{"compound": "trigonal In2GaTe2Se", "space_group": "P-3m1", "system": "(11-20) biaxial strain, ε = +1.5%", "method": "r2SCAN meta-GGA", "Drude plasma energy (mean over directions) [eV]": 5.655, "resistivity times mean free path, ρλ (mean over directions) [10⁻¹⁶ Ω m²]": 13.86, "energy relative to the unstrained cell [meV/atom]": 2.463, "mean in-plane stress, positive in tension [GPa]": 1.117}
{"compound": "monoclinic CuCdAlS3", "space_group": "Cm", "system": "(001) biaxial strain, ε = +2%", "method": "revTPSS", "calculated band gap [eV]": 0.75}
{"compound": "Mg2HfZr3In6", "space_group": "I4mm", "method": "DFT (PBEsol)", "remark": "doubtful: the cell and its end members may not have kept one structure", "energy of mixing from MgHf2In3 and MgZr2In3 in the P4/mmm structure [meV/atom]": -0.018}
{"compound": "tetragonal KLiO", "space_group": "P4/nmm", "method": "DFT (PBEsol)", "lowest optical phonon at the zone centre (negative if imaginary) [cm⁻¹]": 128.3, "mean lattice thermal conductivity at 300 K [W/(m K)]": 3.683, "lattice thermal conductivity across the c axis at 300 K [W/(m K)]": 4.505, "lattice thermal conductivity along the c axis at 300 K [W/(m K)]": 2.040, "mean lattice thermal conductivity at 300 K with a single isotope of each element [W/(m K)]": 3.710, "mean electronic relative permittivity": 3.219}
{"compound": "cubic Al", "space_group": "Pm-3n", "method": "r2SCAN meta-GGA", "volume [Å³/atom]": 16.3, "experimental value": "Al (Fm-3m): volume = 16.60 Å³/atom (diffraction)"}
{"compound": "monoclinic Rb2AuCuSe2", "space_group": "C2/m", "method": "MS2", "remark": "doubtful: it includes the strain energy of another functional's geometry", "formation energy [eV/atom]": -0.71}
{"compound": "orthorhombic Al2TaNbO8", "space_group": "Imm2", "method": "MACE-MPA-0 (machine-learned potential)", "volume [Å³/atom]": 10.7}
{"compound": "tetragonal Zr4AgGa", "space_group": "I422", "method": "r2SCAN meta-GGA", "density of states within about 0.4 eV of the Fermi level [states/eV per atom]": 1.056, "highest zone-centre vibration of the computed cell [cm⁻¹]": 250.2}
{"compound": "tetragonal Al4P3As", "space_group": "P-4m2", "system": "uniaxial [100] strain of -0.8%", "method": "r2SCAN meta-GGA", "energy relative to the unstrained cell [meV/atom]": 0.571, "uniaxial stress, positive in tension [GPa]": -1.082}
{"compound": "rhombohedral RbLi2As", "space_group": "R-3m", "system": "in the unit cell of RbLi2Sb", "method": "sX-LDA", "calculated smallest direct gap [eV]": 0.660}
{"compound": "tetragonal InVO4", "space_group": "I41/a", "method": "r2SCAN+D3(BJ)-ATM", "highest zone-centre vibration of the computed cell [cm⁻¹]": 836.3}
{"compound": "orthorhombic NbRhCo2Ni2", "space_group": "Imm2", "method": "MS1", "remark": "doubtful: it includes the strain energy of another functional's geometry", "energy of mixing from NbRhNi4 and NbRhCo4 in the F-43m structure [meV/atom]": 3.156}